DFT results

| crystal | space group | lab value | functional | volume [Å^3/atom] |
|---|---|---|---|---|
| rhombohedral ordered Hf₀.₅Zr₁.₅C | R3̄m, No. 166 | - | r²SCAN | 17.1 |
| M'-YbTaO₄ | - | volume = 11.96 Å³/atom (diffraction) | r²SCAN | 11.9 |
| Zr2ReIn | Fm-3m | - | r²SCAN | 19.8 |
| rhombohedral Hf₂NbFe₈Al | R3m, No. 160 | - | r²SCAN | 13.8 |
| hexagonal Ti₅CuSb₃ | P6₃/mcm, No. 193 | - | r²SCAN | 17.5 |
| CaY2BeO5 | P21/c | - | r²SCAN | 11.3 |
| rhombohedral MgNi₄O₈ | R3̄m, No. 166 | - | r2SCAN+U | 10.4 |
| orthorhombic V₄SiC₂ | Cmcm, No. 63 | - | r²SCAN | 10.8 |